compound & space group & case & theory & remark & volume [Å³/atom] & experiment \\
\hline
PtCu & P4/mmm, no. 123 & - & DFT (LDA) & - & 13.0 & - \\
Pt$_{3}$CaSi & I4mm, no. 107 & - & DFT (LDA) & - & 17.2 & - \\
SnSiO4 & P2221 & - & MACE-MPA-0 (machine-learned potential) & - & 18.7 & - \\
HfSe$_{2}$ (hafnium(IV) selenide) & Pca2$_{1}$, no. 29 & - & MACE-MPA-0 (machine-learned potential) & - & 23.1 & - \\
MgCa$_{4}$Ba & P4/mmm, no. 123 & - & WC & - & 38.5 & - \\
Al$_{5}$P$_{2}$As$_{2}$Sb & R3m, no. 160 & - & HSEsol & - & 22.7 & - \\
Pt$_{3}$TeSe$_{5}$ & P3m1, no. 156 & - & r²SCAN+D3(BJ) & - & 21.4 & - \\
Ba2Cu3Al & Cm & - & PET-MAD-S 1.6 (machine-learned potential) & - & 25.3 & - \\
Zn$_{3}$Hg$_{2}$MgTe$_{6}$ & P3m1, no. 156 & -3.6% uniaxial strain parallel to [0001] & BLYP+U & - & 34.2 & - \\
CdCsP & P$\bar{6}$m2, no. 187 & - & PET-OMat-S (machine-learned potential) & - & 33.7 & - \\
In$_{2}$ScYN$_{4}$ & I4/mmm, no. 139 & external pressure of 8 GPa & r²SCAN+D3(BJ)-ATM+SOC & - & 12.3 & - \\
SnCu$_{2}$SiS$_{4}$ & I$\bar{4}$2m, no. 121 & - & DFT-PBEsol & - & 19.3 & - \\
Sb2S2Te & Cm & - & r²SCAN+D3(BJ) & - & 26.8 & - \\
TlY$_{2}$RbS$_{4}$ & P$\bar{6}$m2, no. 187 & - & DFT-r2SCAN & - & 26.8 & - \\
Ge$_{2}$SSe & I4$_{1}$/amd, no. 141 & external pressure of 2 GPa & PET-MAD-S 1.6 (machine-learned potential) & - & 20.5 & - \\
ScIn6GaN8 & P3m1 & - & PET-OMAD-S (machine-learned potential) & - & 14.8 & - \\
orthorhombic Rb$_3$KCu$_4$O$_4$ & Imm2 & - & HSE12s & - & 23.6 & - \\
SnNaAs & P6$_{3}$mc, no. 186 & - & rev-vdW-DF2 & - & 27.5 & - \\
Pt2Mo-type Ni$_{2}$V & Immm, no. 71 & - & vdW-DF3-opt2 & - & 11.1 & volume 11.57 Å³/atom (diffraction) \\
SnInAg$_{2}$Sb$_{2}$ & R3m, no. 160 & -0.75% uniaxial strain parallel to [0001] & BEEF-vdW & - & 27.3 & - \\
LaS$_{2}$ (lanthanum disulphide) & C2/m, no. 12 & - & MACE-MPA-0+D3(BJ) (machine-learned potential) & - & 24.9 & LaS2 (Pnma): volume 22.93 Å³/atom (diffraction) \\
Al$_{2}$PtSr & R3m, no. 160 & - & MS2 & - & 23.4 & - \\
WVN & Imma, no. 74 & - & BEEF-vdW & - & 11.5 & - \\
Ca3Nb2O8 & C2/m & - & DFT-r2SCAN & - & 14.6 & - \\
Pt$_{2}$Ta$_{5}$ & I4/mmm, no. 139 & - & EAM (force field) & doubtful: it relaxed to a cell whose proportions differ from the given one's by over 8% & 17.5 & - \\
In$_{3}$NSb$_{2}$ & I$\bar{4}$m2, no. 119 & - & DFT-HSE06 & - & 27.1 & - \\
CdAg$_{2}$Se$_{4}$ & I4$_{1}$/a, no. 88 & external pressure of 8 GPa & DFT-r2SCAN & - & 20.5 & - \\
Rb2AlH5 & P4/mmm & - & DFT-r2SCAN & - & 17.4 & - \\
NbCrC$_{2}$ & Pmm2, no. 25 & - & DFT (LDA) & - & 9.6 & - \\
AgRb$_{5}$O$_{2}$Te & P4/mmm, no. 123 & - & SevenNet-l3i5 (machine-learned potential) & - & 35.0 & - \\
MoNiAl2 & Fm-3m & +1% biaxial strain in the (001) plane & EAM (force field) & - & 15.1 & - \\
Ni$_{2}$LaP$_{2}$ & I4/mmm, no. 139 & - & PET-OMat-S (machine-learned potential) & - & 15.6 & volume 15.47 Å³/atom (diffraction) \\